Computed values

compound & symmetry & system & theory & result & measured \\
\hline
orthorhombic AlMgLiK$_3$SbAs$_2$ & No. 72 & - & r2SCAN+rVV10 & B$_0$ 29 GPa & - \\
triclinic SnTi$_3$NiMgO$_{10}$ & No. 2 & (02-1) facet & the study of adsorption in HSE06+D4 (starting from r2SCAN's structures) & adsorption energy E$_{ads}$ of OH calculated using HSE06 with the D4 dispersion correction 1.62 eV & - \\
orthorhombic HfK$_2$O$_3$ & No. 63 & - & r2SCAN meta-GGA & atomic volume 17.7 Å^3/atom & - \\
cubic WMgO$_4$ & No. 215 & - & r2SCAN meta-GGA & E$_{ST}$ (hole) 0.40 eV; ε$_{STH}$ − ε$_{VBM}$ 1.58 eV & - \\
triclinic Al$_7$Te$_8$I$_5$ & No. 1 & - & HSE06 hybrid DFT & theoretical E$_{gap}$ 2.70 eV & - \\
orthorhombic Na$_2$SiO$_3$ & No. 36 & $\mathrm{He_{i}}$ defect & r2SCAN meta-GGA & difference in total cell magnetic moment (with minus without one interstitial He atom) 0.00 μ_B & - \\
V3S4 & C2/m & (001) surface & RPBE & DFT (RPBE) adsorption energy for N* -0.55 eV & - \\
orthorhombic ZrHfC & No. 74 & (011) facet & r2SCAN meta-GGA & surface energy σ 2.39 J/m² & - \\
CsNa2BO3 & Pmmn & - & r2SCAN meta-GGA & enthalpy of formation -1.97 eV atom⁻¹ & - \\
cubic PtCa$_8$ & No. 225 & - & r2SCAN meta-GGA & shear elastic modulus 10 GPa; Young's modulus 25 GPa & - \\
monoclinic WSb$_2$O$_6$ & No. 7 & - & r2SCAN meta-GGA & atomic volume 14.3 Å^3/atom & WSb2O6 (P-1): volume 14.04 Å³/atom (295 K, diffraction) \\
tetragonal AlPt$_2$Hf$_2$Sb & No. 115 & - & r2SCAN meta-GGA & atomic volume 20.4 Å^3/atom & - \\
trigonal TiPbGe$_4$O$_{12}$ & No. 162 & - & r2SCAN+rVV10 & shear elastic modulus 120 GPa; Young's modulus 304 GPa & - \\
hexagonal SnAl$_5$Ba$_5$ & No. 187 & - & r2SCAN meta-GGA & enthalpy of formation -0.44 eV atom⁻¹ & - \\
monoclinic As$_4$Se$_3$S$_3$ & No. 8 & - & G₀W₀@r2SCAN (with r2SCAN's spin-orbit coupling added) & smallest direct bandgap in single-shot GW (G₀W₀) with spin–orbit effects 1.46 eV; theoretical energy difference between the lowest direct and fundamental quasiparticle gaps (G₀W₀ including spin–orbit coupling) 0.20 eV & - \\
SrRuGe3 & I4mm & - & r2SCAN meta-GGA & B$_0$ 86 GPa & - \\